rev-vdW-DF2 gives monoclinic ordered Sc2Se0.5Te2.5 (Cm) a computed E_g (direct) of 0.391 eV.
In the lab, unstrained PbSnO3 (Fd-3m) shows a band gap of 2.8 eV (powder, UV-vis diffuse reflectance). LDA gives tetragonal PbSnO3 (lead metastannate) (P4mm) (lattice parameters set to PbTiO3 values) a computed E_g (direct) of 2.797 eV.
Experimentally, WMoS2Se2 (alloy, P63/mmc) has an optical gap of 1.74 eV (nanostructure, UV-Vis absorbance). PBE+D3(BJ) gives WMoS2Se2 (Cm) (+1.5% biaxial strain in the (100) plane) a computed E_g (direct) of 1.278 eV.
Experimentally, RbBr (Fm-3m) has a band gap of 7.2 eV (rock salt, mostly low-temperature values). PBE0@PBE gives NaCl-type rubidium bromide a computed E_g (direct) of 6.067 eV.
PBE0@PBE gives monoclinic ZnSiN2 (zinc silicon nitride) (P21/c) (P = 5 GPa) a computed E_g (direct) of 5.765 eV.
HSE gives CdHgSeTe (P3m1) a computed E_g (direct) of 0.344 eV.
RPBE predicts that Janus SnSSe (P3m1) has a computed E_g (direct) of 1.262 eV.
HSE06@PBE gives tetragonal Y2SiWO8 (I-4) (+0.5% [001] uniaxial strain) a computed E_g (direct) of 4.876 eV.